{"compound": "cubic lithium sulfide(110)", "system": "6.0-Å-thick slab", "method": "BLYP", "E_vac − E_VBM [eV]": 5.09}
{"compound": "hexagonal intermetallic FeRu3(0001)", "space_group": "P6_3/mmc, no. 194", "system": "8.3-Å-thick slab", "method": "PBEsol", "remark": "doubtful", "electron work function [eV]": 5.19}
{"compound": "Rh3Te4", "space_group": "C2/m", "system": "(110) surface, 7.6 Å film", "method": "PBEsol", "average nearest-neighbour interatomic distance [Å]": 2.543, "slab thickness between the outermost nuclei [Å]": 5.907, "minimum nearest-neighbour distance [Å]": 2.469}
{"compound": "2H-tin disulfide", "space_group": "P-3m1, no. 164", "system": "nanosheet, 3 ML", "method": "vdW-DF-cx", "E_vac − E_VBM [eV]": 6.71, "expt.": "SnS2 (P-3m1): ionisation energy = 6.44 eV (single crystal, 300 K, slight surface contamination, possible band bending, XPS)"}
{"compound": "trigonal SrGeMoO6", "space_group": "P312, no. 149", "method": "PET-OMat-S (machine-learned potential)", "frequency of the lowest Γ-point optical mode (negative values denote imaginary frequencies) [1/cm]": 67.69}
{"compound": "rhombohedral nickel tin lead sulfide Ni3SnPbS2", "space_group": "R-3m, no. 166", "method": "RPBE", "E_form [eV atom⁻¹]": -0.26}
{"compound": "tetragonal scandium indium nitride Sc3In2N5", "space_group": "I4/mmm, no. 139", "method": "PET-MAD-S 1.6 (machine-learned potential)", "remark": "without LO-TO splitting", "highest-frequency Γ mode without LO–TO splitting [1/cm]": 631}
{"compound": "orthorhombic CuSrO2(001)", "system": "5.9-Å-thick slab", "method": "PBE+D3(BJ)", "electron work function [eV]": 3.39}
{"compound": "cubic intermetallic IrInBi(110)", "space_group": "F-43m, no. 216", "system": "6.8-Å-thick slab", "method": "PW91", "density of states within about 0.2 eV of the Fermi energy [states/eV per atom]": 0.658}
{"compound": "RbLaAl2As2", "space_group": "Pm", "method": "HSE06@PBE", "calculated largest Eg near the Fermi energy [eV]": 0.520, "calculated energy separation between the highest filled and lowest empty states [eV]": 0.520}
{"compound": "trigonal ZnCdSSe(11-20)", "space_group": "P3m1, no. 156", "system": "4.1-Å-thick slab", "method": "HSE06@PBE", "calculated bandgap energy [eV]": 3.43, "expt.": "Cd0.5Zn0.5S0.5Se0.5 (wurtzite, P63mc): band gap = 2.45 eV (film, 300 K, optical transmission)"}
{"compound": "wurtzite SiGe", "space_group": "P63mc", "system": "(10-10) surface, 13.6 Å film, hydrogen-capped", "method": "PBEsol", "centre-to-centre vertical distance between the film's highest and lowest atoms other than hydrogen [Å]": 11.22, "shortest distance between non-H atoms [Å]": 2.391}